At the BLYP level, SiGe (P-3m1) (+0.8% biaxial strain in the (11-20) plane) (remark: without LO-TO splitting) shows a highest phonon wavenumber at q = 0 (without LO–TO splitting) of 444 1/cm. In experiments on Si0.5Ge0.5 (diamond-type random alloy, Fd-3m), the highest zone-centre phonon is 490 cm⁻¹ (film, 300 K, Raman scattering).
According to GGA-PBEsol, defect chalcopyrite HgGa2S4 (I-4) has a lowest zone-center optical phonon frequency (negative if imaginary) of 59.34 1/cm, an average electronic part of the relative permittivity of 6.983 and a direction-averaged n(0) of 2.643. When HgGa2S4 (I-4) is measured, the refractive index is 2.329 (single crystal, at 11000 nm, along c).
According to HSE06, Ga$_{6}$AsSb$_{5}$ (Cm, #8) has a calculated band-gap energy of 0.26 eV.
According to GGA-PBE, CuMn4AlSe8 (F-43m) has a magnetic moment of 1.13 Bohr magnetons per atom.
According to rev-vdW-DF2, SnGeSe2 (Pmn21) (-0.75% biaxial strain in the (010) plane) has a reciprocal of the direction-averaged inverse hole effective mass of 0.214 m0, an energy relative to the unstrained structure of 0.866 meV atom⁻¹ and a mean in-plane normal stress in the tension-positive convention of -0.665 GPa.
At the GGA-PBE level, Zr$_{2}$N$_{2}$O (P2$_{1}$/m, #11) (initially P-1) shows a V/N of 12.9 A^3/atom.
At the GGA-PBE level, gallium monoarsenide (Fm-3m, #225) (at the lattice parameters of InAs) shows a B$_{0}$ of 24 GPa. In the lab, unstrained GaAs (zincblende, F-43m) shows a bulk modulus of 77 GPa.
According to GGA-PBE, TaSiC$_{2}$ (P-4m2, #115) has a formation energy per atom of 0.20 eV per atom.
According to PET-OMAD-S (machine-learned potential), HfPtGe$_{2}$ (Pmn2$_{1}$, #31) ((001) in-plane biaxial strain of +1%) has an energy relative to the unstrained structure of 1.341 meV atom⁻¹ and a mean in-plane normal stress in the tension-positive convention of 1.135 GPa.
At the LAK level, GeInGa3Te7 (P3m1) (remark: doubtful: it includes the strain energy of another functional's geometry) shows a formation energy per atom of -0.11 eV per atom.
At the LDA level, BaZrGe$_{2}$ (Pmn2$_{1}$, #31) (-1% strain applied along the [010] axis) shows a DOS near E$_{F}$ (about ±0.2 eV) of 0.618 states/eV per atom, an energy relative to the unstrained structure of 0.812 meV atom⁻¹ and a uniaxial stress (tension positive) of -0.983 GPa.
According to PBE+D3(BJ), Bi$_{5}$SbTe$_{6}$ (P3m1, #156) has a unit-cell parameter a of 4.396 angstrom, a c-axis lattice parameter of 23.71 angstrom, a ρ of 8.088 g/cm³ and a mean nearest-neighbour distance of 3.081 angstrom.
According to GGA-PBEsol, ordered Ge$_{0.25}$Si$_{0.75}$ (R3m, #160) ((0001) in-plane biaxial strain of -1.5%) has a V/N of 20.2 A^3/atom.
At the r2SCAN0 level, Bi$_{2}$VAsO$_{8}$ (I-4, #82) shows a calculated band-gap energy of 4.59 eV.
At the PET-OMat-S+D3(BJ) (machine-learned potential) level, HgBe$_{3}$S$_{3}$Se (P3m1, #156) shows a V/N of 17.1 A^3/atom.
At the mBJ level, AlBN2 (P3m1) (at 8 GPa) shows a calculated band-gap energy of 5.72 eV.
According to LDA, a sheet of CdTeMoO$_{6}$ (+1.5% in-plane uniaxial strain perpendicular to the shortest lattice vector) has an E$_{vac}$ − E$_{VBM}$ of 8.19 eV.
At the PET-OMat-S (machine-learned potential) level, MnFeCo$_{2}$Ni$_{4}$ (P-4m2, #115) shows a lowest zone-center optical phonon frequency (negative if imaginary) of 159.0 1/cm.
At the GGA-PBEsol level, delta-AuSn (P63/mmc) (+2% biaxial strain in the (10-10) plane) shows a calculated band-gap energy of 0.00 eV. Experimentally, unstrained AuSn (B8_1, P63/mmc) has a band gap of 0 eV (a metal, no gap).
At the r2SCAN+D3(BJ) level, InTe (P-6m2) (remark: doubtful: it includes the strain energy of another functional's geometry) shows an E − E(C2/m) of -43.62 meV atom⁻¹.
At the GGA-PBE level, ordered In$_{0.5}$Ga$_{1.5}$O$_{3}$ (Cm, #8) (-1% strain applied along the [100] axis) shows a V/N of 11.9 A^3/atom.
At the PBE+D3 level, ordered InP$_{0.5}$As$_{0.5}$ (P-4m2, #115) shows an E − E(P3m1) of -8.62 meV atom⁻¹.
According to HSE06, 2H-SnS2 (P-3m1) (-0.8% biaxial strain in the (0001) plane) has a calculated band-gap energy of 1.97 eV. Experimentally, unstrained SnS2 (P-3m1) has a band gap of 2.34 eV (indirect absorption edge at 5-300 K).
According to LAK, cuprite (dicopper oxide) ([111] axis strained by +3%, remaining dimensions unchanged) has a calculated minimum direct band gap of 0.846 eV. As measured, unstrained Cu2O (cuprite, Pn-3m) has a band gap of 2.17 eV.